| formula | symmetry | system | functional | remark | result | experiment |
|---|---|---|---|---|---|---|
| wurtz-kesterite Li2ZnGeSe4 | - | Se-site Sb (site 3 of 4), 1-in-16 replacement | PBEsol | - | total magnetization of the cell 1 Bohr magnetons; maximum local spin moment 0.304 Bohr magnetons | - |
| CaScB4(11-20) surface | P6/mmm | 4.8 Å thin film | PBEsol | - | near-Fermi-level density of states (DOS, window half-width ≈ 0.2 eV) 0.827 states/eV per atom | - |
| V8Mo3(001) surface | C2/m | 11.3 Å thin film | r2SCAN | - | average nearest-neighbor distance ⟨d_NN⟩ 2.473 Å; z_max − z_min of the slab's atomic positions 10.23 Å; separation of the closest pair of atoms 2.324 Å | - |
| Hf2TiSe3Te3 | P3m1 | neutral Te vacancy (site 3 of 3), 36-atom cell, from the pure elements | r²SCAN+D3(BJ) | - | E_f 2.79 eV | - |
| trirutile ZnTa2O6(100) surface | - | 4.7 Å thin film | HSE06 | - | theoretical band gap 5.09 eV | bulk ZnTa2O6 (Pbcn): band gap = 4.36 eV |
| Au2AgSn | P4/mmm | neutral antisite Au on the Ag sublattice, 32-atom cell, chemical potentials of the pure elements | PBEsol | - | E_f 0.04 eV | - |
| V2CoNiSi2(11-20) surface | R-3m | 5.7 Å thin film | r2SCAN | - | net magnetization 0.59 μB/atom | - |
| YMn2Si2(100) surface | I4/mmm | 5.8 Å thin film | optB86b-vdW | - | near-Fermi-level density of states (DOS, window half-width ≈ 0.2 eV) 0.793 states/eV per atom; degree of spin polarisation around E_F -37.62 %; maximum local spin moment 2.556 Bohr magnetons | - |
| MgLaIrGe2(100) surface | I-4m2 | 12.5 Å thin film | PBEsol | - | surface energy per unit area 1.37 J m⁻² | - |
| HfSn2GeO8(001) surface | Immm | 10.0 Å thin film | r2SCAN | - | ionisation energy 7.20 eV | - |
| MgAgAs-type TmAuSn | - | Tm-site Zr, 1-in-8 replacement | PBEsol | - | unit cell dimension a 6.630 Å; average distance from the dopant site to its 4 nearest neighbors 2.780 Å; change in cell volume per atom -1.617 % | - |
| MoRh2 | Pnma | (100) surface, 9.4 Å film | PBEsol | - | theoretical band gap 0.00 eV | bulk MoRh2 (ε, hexagonal, P63/mmc): band gap = 0 eV (a metal, no gap) |
| α-PbO2-type SnO2 | Pbcn | - | HSE06 | - | unit cell dimension a 4.723 Å; b-axis length 5.736 Å; cell length c 5.225 Å; theoretical density 7.072 g/cm³; average nearest-neighbor distance ⟨d_NN⟩ 2.031 Å; separation of the closest pair of atoms 2.031 Å | a = 4.714, b = 5.727, c = 5.214 Å (powder, X-ray diffraction, on the paper's own axes); SnO2 (cassiterite, P42/mnm): density = 6.99 g/cm³ (gem-quality mineral) |
| Fe2Ge3 | P-4c2 | Ge-site Si (5-fold site), 1-in-24 replacement | LDA | doubtful: it includes the strain energy of another functional's geometry | substitution energy -0.45 eV | - |
| SrZn2O3 | Immm | Zn-site Hg, 1-in-18 replacement | MS-B86bl | - | theoretical max. energy gap near E_F 1.166 eV; theoretical ε(lowest unoccupied) − ε(highest occupied) 1.166 eV | - |
| RhCoNiAl3(110) surface | P4mm | 6.2 Å thin film | PBEsol | - | net magnetization 0.01 μB/atom | - |
| ordered SnS0.5Se1.5 | Pmn21 | neutral antisite Se on the S sublattice, 24 atoms/cell | sX-LDA | - | theoretical max. energy gap near E_F 0.895 eV; theoretical ε(lowest unoccupied) − ε(highest occupied) 0.895 eV | - |
| SrAl2Ge2O8 | P-3 | - | SevenNet-l3i5 (machine-learned potential) | - | G_VRH 34.58 GPa; Hill Young's modulus E_H 90.79 GPa; elastic stiffness c11 147.5 GPa; elastic stiffness c12 70.64 GPa; elastic stiffness c13 45.65 GPa; elastic stiffness c33 118.7 GPa | - |
| WMo2Se3Te3 | - | two-dimensional crystal | r²SCAN+rVV10 | doubtful | ionisation energy 5.06 eV | - |
| Y2SnN | R-3m | - | r2SCAN | - | near-Fermi-level density of states (DOS, window half-width ≈ 0.2 eV) 0.265 states/eV per atom; avg. Fermi velocity v_F 6.063 10⁵ m/s | - |
| Mg2Sn2GeO8 | C2/m | Sn-site Ga, 1-in-4 replacement | AM05 | - | theoretical max. energy gap near E_F 2.361 eV; theoretical ε(lowest unoccupied) − ε(highest occupied) 0.186 eV | - |
| ordered MgS0.25Se0.75 | Pmn21 | S-site Te, 1-in-8 replacement | HSE06 | - | unit cell dimension a 8.389 Å; b-axis length 7.266 Å; cell length c 6.751 Å; average distance from the dopant site to its 4 nearest neighbors 2.734 Å; change in cell volume per atom 1.246 % | - |
| RhAl8 | I4/mmm | - | MACE-MPA-0 (machine-learned potential) | - | V/N 15.5 Å^3/atom | - |
| Sc3MnNi2(110) surface | P4/mmm | 6.6 Å thin film | PBEsol | - | theoretical band gap 0.00 eV | - |